Calculated properties

formula, symmetry, system, measured, method, remark, result
Mg3H2Cl4, I4/mmm, "(100) surface plane, 14.6 Å thick film", -, HSE06@PBE, -, electron affinity 3.05 eV
Al2PAs, P-4m2, -, -, LDA, -, calculated widest gap near the Fermi level 1.317 eV; calculated gap between filled and empty levels 1.317 eV
MgZn4O5, Cm, "neutral O vacancy (site 2 of 5), 30-atom cell", "Mg0.2Zn0.8O (wurtzite, P63mc): band gap 3.58 eV (film, 300 K, UV-Vis transmittance and reflectance)", PBEsol, -, calculated widest gap near the Fermi level 1.967 eV; calculated gap between filled and empty levels 1.967 eV
yttrium orthotantalate (YTaO4), P2_1/c, -, YTaO4 (phase not stated): optical gap 5.0 eV (luminescence excitation spectrum), HSE06@PBE, -, calculated band gap 4.56 eV
PtNiGeSi, Pmc21, "(010) surface, 6.0 Å film", -, revPBE, -, calculated band gap 0.00 eV
ZB indium(III) phosphide, -, "(110) surface plane, 10.5 Å thick film", "surface energy 0.86 J/m² ((110) face, fracture surface energy)", PBEsol, doubtful: it includes the strain energy of another functional's geometry, surface energy 0.69 J/m2
tungsten molybdenum sulfide (W2MoS6), Cm, "free-standing 2D crystal, 2L", -, optB88-vdW, doubtful, electron affinity 4.28 eV
rock-salt lead(II) telluride, -, "neutral oxygen interstitial, 32-atom host supercell", undoped PbTe (Fm-3m): band gap 0.32 eV (298 K), r2SCAN, -, calculated widest gap near the Fermi level 0.751 eV; calculated gap between filled and empty levels 0.751 eV
Ga3As2Sb, Imm2, "(010) surface plane, 18.5 Å thick film", -, PW91, -, ionization energy 4.58 eV
ZrSnSiGeO8, Pmmm, -, -, HSE06@PBE, -, calculated band gap 3.16 eV
magnesium zinc oxide (Mg3Zn2O5), Immm, -, -, rigid-ion Morse (force field), -, volume 9.3 Å³/atom
4H-carborundum, -, "(10-10) surface plane, 5.3-Å-thick slab passivated with hydrogen", -, rev-vdW-DF2, doubtful: it includes the strain energy of another functional's geometry, surface energy relative to the bulk and H2 molecules 0.223 J/m²
ScAlN2, -, "(11-20) film, about 9 Å thick ({110} on the underlying cubic axes), with In for the outermost Al", -, PBEsol, -, calculated band gap 0.47 eV
Ge7Si5, Cm, "phosphorus replacing silicon (site 1 of 5), 20% P doping", -, PBE, -, lattice constant a 17.00 Å; lattice constant b 4.011 Å; lattice constant c 8.082 Å; mean distance from the doped site to its 4 nearest neighbours 2.403 Å; change in volume per atom -0.327 %
Sr2CuO2Br2, I4/mmm, "(100) surface, 8.0 Å film", -, PET-OMat-S (machine-learned potential), -, surface energy 0.73 J/m2
NbS2I2, -, "tellurium replacing iodine in a sheet, 25% Te doping", -, r2SCAN, -, electron affinity 5.31 eV